Simulation summary

Q: What does r2SCAN+rVV10 give for KCdCl3 (space group R-3)?
A: The enthalpy of formation is -1.77 eV per atom.
Experiment gives KCdCl3 (Pnma) a formation enthalpy of -844.7 kJ/mol, or -1.751 eV/atom (298 K, quoted from Glushko's handbook).

Task: estimate the r2SCAN result for rhombohedral CuW2O6 (space group R32, #155).
Answer: G 93 GPa and E-modulus 239 GPa

Task: estimate the r2SCAN+rVV10 result for Ge2SeS (space group Pmc21) (temperature: 300).
Answer: lattice thermal conductivity along [001] at 300 K obtained by solving the BTE with r2SCAN force constants 1.59 W/mK

Q: What does r2SCAN give for the (105) facet of tetragonal Ba3Mg2As2F4 (space group I4/mmm, #139)?
A: The ionization potential (IP) is 3.52 eV.